{"compound": "MgPd3Au3", "space_group": "P6_3/m", "system": "Ag(Pd) center, site fraction 1/12", "method": "r²SCAN", "substitution energy [eV]": 0.28}
{"compound": "β-H2CoO2", "system": "nanosheet, 1-layer-thick film", "method": "r²SCAN+rVV10", "density of states within about 0.2 eV of the Fermi level [states/eV per atom]": 0.981, "spin polarisation near the Fermi level [%]": -100, "largest spin moment on one atom [μB]": 2.708}
{"compound": "NbMo3S8", "space_group": "Cm", "system": "sheet, 1 layer", "method": "r²SCAN+D3(BJ)", "cleavage energy [J/m²]": 0.49}
{"compound": "Sn2Ge4SeTe5", "space_group": "Pm", "system": "neutral Te(Ge) center (next to 1 Se and 5 Te), 48-atom cell, μi = μi(pure element)", "method": "SCAN+rVV10", "remark": "doubtful: it includes the strain energy of another functional's geometry", "formation energy [eV]": 0.98}
{"compound": "Cu10Sn5Te13I2", "space_group": "P1", "system": "well-separated dopants", "method": "LDA", "remark": "doubtful: the average over energy may be far from the value at the Fermi level itself, and can even change the other way", "density of states within about 0.4 eV of the Fermi level [states/eV per atom]": 0.344}
{"compound": "Ta13Mo3", "space_group": "Amm2", "system": "neutral V(Mo) center (next to 1 Mo and 7 Ta), 32-atom cell, Ta-rich growth conditions", "method": "PET-OMAD-S (machine-learned potential)", "formation energy [eV]": 3.06}
{"compound": "Ti2In5", "system": "thin (100)-oriented layer, approximately 10 Å thick, with Ga on the outermost In sites", "method": "GGA-PBEsol", "work function [eV]": 3.95}
{"compound": "TaMo2S6", "space_group": "Cm", "system": "nanosheet, number of layers: 2", "method": "HSE06+D3(BJ)", "density of states within about 0.2 eV of the Fermi level [states/eV per atom]": 0.202}
{"compound": "TiTaMo2 (1 1 0)", "space_group": "P4mm", "system": "film thickness 6.7 Å", "method": "GGA-PBEsol", "work function [eV]": 4.73}
{"compound": "Rb2SrZn2Se2S2", "space_group": "Cm", "method": "MACE-MPA-0 (machine-learned potential)", "transverse speed of sound in a polycrystal [km/s]": 1.823, "elastic Debye temperature [K]": 196.4}
{"compound": "RuRh3", "space_group": "P6_3/mmc", "method": "GGA-PBEsol", "volume [Å³ per atom]": 13.5}
{"compound": "AlGeTe3", "system": "sheet", "method": "GGA-PBEsol", "density of states within about 0.4 eV of the Fermi level [states/eV per atom]": 0.383}
{"compound": "ordered In0.25Ga0.75As0.75Sb0.25", "space_group": "R3m", "system": "Cd(Ga) center (site 1 of 3), site fraction 1/12", "method": "GGA-PBEsol", "density of states within about 0.4 eV of the Fermi level [states/eV per atom]": 0.091}
{"compound": "V3Fe4Ga", "space_group": "Pmmm", "method": "PET-OMat-S (machine-learned potential)", "formation energy [eV per atom]": -0.18}
{"compound": "ordered In0.6Ga0.4P0.2As0.8 (0 1 0)", "space_group": "Cm", "system": "film thickness 4.2 Å", "method": "GGA-PBEsol", "ionization energy [eV]": 5.21}
{"compound": "MgZnGaAl2", "space_group": "I4mm", "system": "In substituting for Al, 1 in 10", "method": "AM05", "density of states within about 0.4 eV of the Fermi level [states/eV per atom]": 0.241}
{"compound": "HfTiSi2O8", "space_group": "Immm", "system": "(010) surface, 9.4 Å film", "method": "r²SCAN+rVV10", "ionization energy [eV]": 7.80}
{"compound": "MgZrO3", "space_group": "R-3", "system": "(10-11) surface, 8.8 Å film", "method": "r²SCAN+D3(BJ)-ATM", "surface energy [J/m²]": 1.73}
{"compound": "RbNbS3", "space_group": "Cm", "system": "I(S) center (site 3 of 4), site fraction 1/18", "method": "GGA-PBEsol", "substitution energy [eV]": 0.24}
{"compound": "In3Al2PAs4", "space_group": "Imm2", "system": "Sn substituting for As (site 4 of 4), 1 in 20", "method": "r²SCAN+D3(BJ)", "remark": "doubtful: the moment doesn't fit the electron count, so bands are partly filled on this k-mesh", "net spin moment of the cell [μB]": 0.534, "largest spin moment on one atom [μB]": 0.085}
{"compound": "In3Te4", "space_group": "R-3m", "system": "Au substituting for In (site 2 of 2), 1 in 12", "method": "r²SCAN+D3(BJ)", "remark": "doubtful", "density of states within about 0.4 eV of the Fermi level [states/eV per atom]": 0.292}
{"compound": "Ti2RhPtCu2Al2", "space_group": "P-4m2", "system": "neutral V(Cu) center (site 2 of 2), 32-atom supercell", "method": "HSE", "density of states within about 0.4 eV of the Fermi level [states/eV per atom]": 0.486}
{"compound": "Ca3Sb2S4Te2", "space_group": "R-3m", "method": "rVV10", "calculated widest gap near the Fermi level [eV]": 0.991, "calculated gap between filled and empty levels [eV]": 0.991}
{"compound": "AgCu6 (1 1 0)", "space_group": "Immm", "system": "film thickness 6.3 Å", "method": "EAM (force field)", "surface energy [J/m²]": 1.36}
{"compound": "Ca5PdAu4", "system": "thin (110)-oriented layer, around 8 Å in thickness", "method": "HSEsol", "calculated band gap [eV]": 0.00}
{"compound": "PtGeSe", "space_group": "Pca2_1", "method": "GGA-PBEsol", "volume [Å³ per atom]": 18.2, "experimental value": "volume 18.24 Å³/atom (diffraction)"}
{"compound": "YCo2Zn", "space_group": "R3m", "system": "neutral Zn(Co) center (site 1 of 2), 32-atom supercell", "method": "GGA-PBEsol", "density of states within about 0.4 eV of the Fermi level [states/eV per atom]": 0.936, "spin polarisation near the Fermi level [%]": -25.69, "net spin moment of the cell [μB]": 15.38, "largest spin moment on one atom [μB]": 1.250}
{"compound": "Cs2VF4", "space_group": "I4/mmm", "system": "(100) surface, 6.3 Å film", "method": "HSE03", "remark": "not the ground state", "magnetic moment [μB per atom]": 0.43}
{"compound": "TlHgAsS3", "space_group": "Cmce", "system": "Au(Hg) center, site fraction 1/4", "method": "TM", "remark": "doubtful", "substitution energy [eV]": 1.09}
{"compound": "ScAlSe2Te", "space_group": "Imm2", "method": "GGA-PBEsol", "bulk modulus [GPa]": 48}
{"compound": "cinnabar HgTe", "method": "r²SCAN+SOC", "calculated widest gap near the Fermi level [eV]": 0.909, "calculated gap between filled and empty levels [eV]": 0.909, "experimental value": "HgTe (F-43m): band gap 0.0 eV (300 K)"}
{"compound": "Pd3CuGa2", "space_group": "C2/c", "method": "GGA-PBEsol", "density of states within about 0.4 eV of the Fermi level [states/eV per atom]": 0.266}